Calculated properties

hexagonal AlBNP (space group P-6m2, No. 187), biaxial ε_∥ = -0.75%, (0001) plane
functional: PBE+D3
cell volume per atom: 14.6 Å³ per atom

Ni
functional: DFT-PBEsol
cell volume per atom: 10.4 Å³ per atom
measured: volume = 10.94 Å³/atom (diffraction)

cubic Y3TlZnP4 (space group P-43m, No. 215)
functional: SevenNet-0 (machine-learned potential)
cell volume per atom: 30.2 Å³ per atom

hexagonal MoCoSi (space group P-62m, No. 189)
functional: PET-MAD-S 1.6 (machine-learned potential)
cell volume per atom: 12.4 Å³ per atom

rhombohedral Nb4TiCN4 (space group R3m, No. 160), at p = 7.5 GPa
functional: DFT-PBE
cell volume per atom: 10.4 Å³ per atom

Hf2InC MAX phase
functional: DFT (r2SCAN)
cell volume per atom: 17.6 Å³ per atom

TeMoO6 (space group P4mm)
functional: PET-OMAD-S (machine-learned potential)
cell volume per atom: 14.3 Å³ per atom

monoclinic Cd6S5Se (space group Cm, No. 8), biaxial ε_∥ = +2%, (001) plane
functional: MACE-MPA-0 (machine-learned potential)
cell volume per atom: 27.3 Å³ per atom